revTPSS run on Ge1 Ir1 La1 [I4_1md, #109], [001] axis strained uniaxially by +1.6% finished: V/N = 22.3 Å³ per atom
PBEsol run on NiO [R-3m] finished: formation energy per atom = -0.69 eV/atom; vs experimental value: formation enthalpy -239.7 kJ/mol (powder, 298 K, experimental value from Kubaschewski's thermochemical tables)
MACE-MPA-0 (machine-learned potential) run on N1 Nb1 Ru1 [P3m1, #156] (remark: doubtful: it relaxed to a cell whose proportions differ from the given one's by over 8%) finished: V/N = 12.3 Å³ per atom
PBE run on LN-type ZnTiO3, [1-100] axis strained uniaxially by +1.5% finished: calculated electronic band gap = 2.86 eV; vs experimental value: unstrained ZnTiO3 (R-3): band gap 3.1 eV
r²SCAN run on O6 Pb1 Sn1 Sr2 [P4/mmm, #123] (remark: doubtful: the gap is so narrow that the bands may be crossed or inverted) finished: calculated minimum direct band gap = 1.230 eV
PET-OMat-S (machine-learned potential) run on Bi2 Fe1 O6 Sc1 [R3, #146] finished: V/N = 13.5 Å³ per atom
PBE+U run on B1 Cr1 O3 [R-3c, #167] finished: maximum site-projected spin moment = 2.970 μ_B
r²SCAN run on Co1 In2 Ni1 [P4/mmm, #123], +2% (100) biaxial strain (remark: doubtful) finished: strain energy per atom = 5.820 meV atom⁻¹, average in-plane normal stress (+ tensile, − compressive) = 3.138 GPa
PBE run on wurtzite InP [P63mc] finished: Debye temperature derived from elastic moduli = 291.0 K; vs experimental value: InP (zincblende, F-43m): Debye temperature 424 K (200 K, calorimetric)
PET-MAD-S 1.6 (machine-learned potential) run on Ti3P2S3 [P-62m], -1.5% biaxial strain in the (0001) plane finished: V/N = 16.6 Å³ per atom
PET-OMat-S (machine-learned potential) run on Mo1 S8 Sn1 W2 [P-6m2, #187] (remark: doubtful: it includes the strain energy of another functional's geometry) finished: formation energy per atom = -0.55 eV/atom
PBE+D3(BJ) run on Al1 As1 B1 N1 [P-6m2, #187], at a pressure of 3 GPa finished: calculated electronic band gap = 0.00 eV
PET-OMat-S (machine-learned potential) run on Al2 In4 N3 P3 [Cm, #8] (remark: without LO-TO splitting) finished: top zone-centre optical mode = 660 1/cm
PBE run on Na1 O1 [Pm-3m, #221] finished: V/N = 11.7 Å³ per atom; vs experimental value: Na1 O1 (P-62m): volume 12.40 Å³/atom (diffraction)
PBEsol run on Au1 Ce2 O4 [I4/mmm, #139] finished: net magnetization = 0.24 μ_B/atom
PET-OMAD-S (machine-learned potential) run on As1 Ga1 In3 Sb3 [Amm2, #38] finished: formation energy per atom = -0.08 eV/atom
PBEsol run on Ge1 Sc2 Te4 [R-3m, #166] finished: density of states N(E) averaged over approximately E_F ± 0.2 eV = 0.952 states/eV per atom
CHGNet 0.3.0 (machine-learned potential) run on Ba1 Ni10 Zr1 [P6/mmm, #191], +2% (0001) biaxial strain finished: V/N = 14.2 Å³ per atom
SevenNet-l3i5 (machine-learned potential) run on PbRuO3 [I4/mcm] finished: formation energy per atom = -0.92 eV/atom
SevenNet-0 (machine-learned potential) run on fluorite-type CoSi2 [Fm-3m, #225], -1% (001) biaxial strain finished: V/N = 12.8 Å³ per atom; vs experimental value: unstrained CoSi2 (Fm-3m): volume 12.87 Å³/atom (diffraction)
rev-vdW-DF2 run on hcp Re [P63/mmc] finished: density of states N(E) averaged over approximately E_F ± 0.2 eV = 0.794 states/eV per atom
CHGNet 0.3.0+D3(BJ) (machine-learned potential) run on InAlS3 [Cm], -2% uniaxial strain along [010] finished: strain energy per atom = 1.298 meV atom⁻¹, uniaxial stress (tension positive) = -1.057 GPa
GFN1-xTB (tight binding) run on Al2 In1 P3 [Imm2, #44] finished: bulk modulus K = 69 GPa
PBEsol run on TiSnS4, sheet (remark: doubtful) finished: work function = 6.30 eV
HSE06 run on Mg1 N2 Sn1 [P3m1, #156], at a pressure of 8 GPa finished: calculated minimum direct band gap = 0.991 eV; vs experimental value: Mg1 N2 Sn1 (alloy, Fm-3m) at ambient pressure: band gap 2.3 eV
PBEsol run on Co1 Mn1 [P-6m2, #187] finished: V/N = 10.0 Å³ per atom
PBEsol run on LiAu6Cd [P4/mmm] finished: density of states N(E) averaged over approximately E_F ± 0.2 eV = 0.310 states/eV per atom
PBE run on Fe1 Pd3 Sn2 [Pnma, #62] finished: net magnetization = 0.00 μ_B/atom
PET-OMat-S (machine-learned potential) run on ordered TiGe0.25Si1.75 [C2, #5] finished: V/N = 14.4 Å³ per atom
LDA run on Ge1 Hf1 Si1 Zr1 [Pmm2, #25] finished: V/N = 17.5 Å³ per atom
PBEsol run on B1 N2 Sc1 [P3m1, #156], at a pressure of 5 GPa finished: calculated electronic band gap = 1.79 eV
PET-MAD-S 1.6 (machine-learned potential) run on C1 Nb4 P3 [Pmmm, #47], at a pressure of 15 GPa finished: V/N = 14.1 Å³ per atom